Computed values

According to QSGW, P-phase sodium niobium oxide in Pbcm, orthorhombic (based on the r2SCAN crystal structure) has a theoretical band gap of 5.31 eV. In the lab, it shows a band gap of 3.4 eV (approximate typical value).

At the BEEF-vdW level, B2 FeTi shows an elastic constant C33 of 380 GPa, an elastic constant C44 of 78.7 GPa and an elastic constant C66 of 78.7 GPa. Measurements on it find a C44 of 74.9 GPa (B2 (CsCl type), ultrasonic resonance and velocity).

According to LAK, sodium hexatitanate in C2/m, monoclinic has a mean atomic volume of 12.4 A^3/atom. Experimentally, it has a volume of 12.20 Å³/atom (diffraction).

According to r2SCANh, the magnesium nickel carbide MgNi3C in Pm-3m, cubic has a lattice parameter a of 3.770 angstrom. When it is measured, a = 3.806 Å (cubic antiperovskite, powder).

At the HSE06, corrected for spin-orbit coupling level, ClF6Na3Sn2 in R-3c, rhombohedral shows a theoretical band gap of 4.35 eV. As measured, it has a band gap of 3.88 eV (UV-vis-NIR diffuse reflectance).

According to B3LYP, Heusler HfInPd2 has a lattice parameter a of 6.644 angstrom. In the lab, it shows a = 6.534 Å (polycrystal, powder X-ray diffraction).

According to optB88-vdW, cubic lithium sulphide has a ΔE_f of -1.49 eV per atom. Measurements on it find a formation enthalpy of -1.525 eV/atom (298 K).

At the DFT (PBE) level, the barium neodymium zinc oxide BaNd2ZnO5 in I4/mcm, tetragonal (remark: of the electrons alone, at long wavelengths) shows a RI of 2.19 and an optical anisotropy Δn of 0.0193.

At the B3LYP level, C14 Cr2Ti shows a mean atomic volume of 13.6 A^3/atom. As measured, it has a volume of 14.05 Å³/atom (diffraction).

According to revTPSS, wurtzite cadmium selenide has a ΔE_f of -0.56 eV per atom. In the lab, CdSe (P63mc) shows a formation enthalpy of -136 kJ/mol (α (hexagonal), 298 K).

At the LAK level, disilicon dinitride oxide in Cmc2_1, orthorhombic shows a bulk modulus B of 159 GPa.

According to hybrid DFT (HSE06), PrAs in Fm-3m (on the r2SCAN+rVV10 structure) (remark: 4f levels left out) has a theoretical band gap of 0.00 eV.

At the DFT (r2SCAN) level, scheelite-type strontium molybdate shows a c lattice constant of 11.975 angstrom. In experiments on it, a = 5.396, c = 12.023 Å (scheelite, 303 K, X-ray powder diffraction).

According to hybrid DFT (HSE06), B1 rubidium chloride has a ΔE_f of -2.06 eV per atom. As measured, RbCl (Fm-3m) has a formation enthalpy of -104.9 kcal/mol (298 K).

According to BLYP, ferroelectric tin hypothiodiphosphate (remark: it relaxed far from the starting structure) has a mean atomic volume of 51.7 A^3/atom. In experiments on it, the volume is 22.86 Å³/atom (diffraction).

According to revPBE+D3, zircon-type LuPO4 in I41/amd has an elastic constant C33 of 361 GPa, an elastic constant C44 of 81.0 GPa and an elastic constant C66 of 20.4 GPa. Experimentally, it has a C33 of 382 GPa (Brillouin scattering), a C44 of 84.6 GPa (Brillouin scattering) and a C66 of 21.7 GPa (Brillouin scattering).

According to r2SCAN+rVV10, Ag2KS3Sb in P-1, triclinic has a cohesive energy of 3.30 eV per atom.

At the DFT (PBE) level, Cd4I3P2 in Pbca, orthorhombic shows a lattice parameter a of 12.787 angstrom, a unit-cell edge length b of 13.229 angstrom and a c lattice constant of 12.897 angstrom. In experiments on it, a = 12.654, b = 12.89, c = 12.725 Å (diffraction, on the paper's own axes).

At the DFT (PBEsol) level, AlB2-type manganese diboride in P6/mmm, hexagonal shows a ΔE_f of -0.31 eV per atom. Experimentally, it has a formation enthalpy of -63.3 kJ/mol (298 K, solution calorimetry).

According to BEEF-vdW, Li2GeO3 in Cmc21 has a lattice parameter a of 9.692 angstrom, a unit-cell edge length b of 5.535 angstrom and a c lattice constant of 4.956 angstrom. Measurements on it find a = 9.634, b = 5.481, c = 4.843 Å (diffraction, on the paper's own axes).

According to r2SCAN, corrected for spin-orbit coupling, alpha-stannous oxide has a ΔE_f of -1.35 eV per atom. In experiments on SnO (P4/nmm), the formation enthalpy is -283.3 kJ/mol, or -1.468 eV/atom (298 K).

At the hybrid DFT (HSE06) level, neodymium sesquitelluride in Pnma, orthorhombic shows a lattice parameter a of 12.300 angstrom, a unit-cell edge length b of 4.419 angstrom and a c lattice constant of 12.012 angstrom. As measured, it has a = 12.186, b = 4.387, c = 11.869 Å (153 K, diffraction, on the paper's own axes).

At the rev-vdW-DF2 level, Rb3Ti3O(PO4)3(P2O7) in Pca21 shows a ΔE_f of -2.65 eV per atom.

According to HSEsol, DyCuGe in P63mc has a mean atomic volume of 18.2 A^3/atom.

At the optB88-vdW level, MnPSe3 in R-3 shows a μ_spin(Mn) of 4.18 μB. As measured, it has an ordered moment of 4.666 μB (layered rhombohedral, powder, for Mn, 15 K, neutron magnetic PDF).

According to DFT (PBE), NaCl-type lithium bromide has a total (electronic + ionic) dielectric constant of 17.7. In the lab, it shows a static permittivity of 13.2 (NaCl type, infrared reflectivity oscillator fit).

According to r2SCAN-L, ferruccite (sodium fluoroborate) has a theoretical direct gap E_g^dir of 8.85 eV.

According to optB88-vdW, lithium fluoride in Fm-3m, cubic has an isotropic shear modulus of 53.3 GPa, a Young's modulus of a randomly oriented polycrystal of 128 GPa, an isotropic Poisson ratio ν of 0.204, an elastic constant C11 of 127 GPa, an elastic constant C12 of 44.9 GPa and an elastic constant C13 of 44.9 GPa. Measurements on it find a shear modulus of 45 GPa, a Young's modulus of 91 GPa, a Poisson's ratio of 0.214, a C11 of 119 GPa (NaCl type, single crystal) and a C12 of 46 GPa (293 K).

According to r2SCANh, demicheleite-(I) (bismuth sulfide iodide) (r2SCAN+rVV10 optimized structure) has a theoretical direct gap E_g^dir of 2.60 eV. When it is measured, the smallest direct gap is 1.63 eV (room-temperature photoluminescence peak).

At the B3LYP level, Br6TeTl2 in P4/mnc, tetragonal shows a lattice parameter a of 7.847 angstrom and a c lattice constant of 11.447 angstrom. In the lab, it shows a = 7.468, c = 10.682 Å (diffraction).

At the revPBE level, Cs2HfF6 in P-3m1 shows a mean atomic volume of 23.4 A^3/atom. When it is measured, the volume is 19.65 Å³/atom (diffraction).

According to optB86b-vdW, RuIn3 intermetallic in P4_2/mnm, tetragonal has a sound velocity, longitudinal of 4.38 km/s, a transverse speed of sound of 2.48 km/s and a Θ_D of 289 K. Experimentally, it has a Debye temperature of 258 K (single crystal, calorimetric, specific heat).